* nickel digermanide [Cmce, no. 64], (001) in-plane biaxial strain of +2%: PBEsol DOS near EF (about ±0.4 eV) 0.383 states/eV per atom, direction-averaged in-plane stress σip (positive for tension) 4.732 GPa
* ε-iron monosilicide [P2_13, no. 198]: LAK VRH Poisson's ratio 0.218, speed of sound (longitudinal, polycrystalline) 8.559 km s⁻¹, transverse sound velocity vt of the polycrystalline aggregate 5.142 km s⁻¹, Debye temperature derived from elastic moduli 763.5 K [experiment: Debye temperature = 680 K (single crystal, from elastic constants, from measured low-temperature elastic constants)]